When C40 VSi₂ is calculated with PBE, the calculated bandgap is 0.00 eV. In experiments on VSi2 (P6222), the band gap is 0 eV (a metal, no gap).
When Sn₈AuNi in C222 (+2% biaxial (001) strain at constant perpendicular cell length) is calculated with r2SCAN, the calculated bandgap is 0.00 eV.
We ran PBE+D3(BJ) on a 2D slab of Sb₄S₃SeTe₂ (uniaxial strain of +2.4% in the sheet plane, transverse to the shortest primitive vector) and found that its calculated bandgap is 0.55 eV.
When Be2Ir4GaAl in R-3m (+0.8% biaxial strain in the (0001) plane) is calculated with r2SCAN, the calculated bandgap is 0.00 eV.
When AlGa₃O₆ in Cm is calculated with HSE06@PBE, the calculated bandgap is 4.54 eV. As measured, Al0.5Ga1.5O3 (alloy, monoclinic beta, C2/m) has a band gap of 5.15 eV (film, XPS energy loss onset).
When CrMoW₂N₄ in P3̄m1 is calculated with vdW-DF-cx (remark: doubtful), the calculated bandgap is 0.00 eV.
When H₂SeO₃ in P1 is calculated with GW (G₀W₀@PBE), the calculated bandgap is 6.75 eV.
We ran r2SCAN on Al₃As₂Sb in Imm2 ([100], [001] shear strain component = +1.12%) and found that its calculated bandgap is 1.41 eV.
We ran PBE on SnSiO₄ in Pmma (external pressure of 6 GPa) and found that its calculated bandgap is 2.50 eV.
When Ga₄Ta₃Zr₃ in Amm2 (+1.6% biaxial (001) strain at constant perpendicular cell length) is calculated with PBE, the calculated bandgap is 0.00 eV.
When Tl₂Cs₂BrCl₅ in I4mm is calculated with HSE06@PBE, the calculated bandgap is 1.26 eV.
When Ba3ZrHf2O9 in P4/mmm is calculated with rSCAN, the calculated bandgap is 3.83 eV.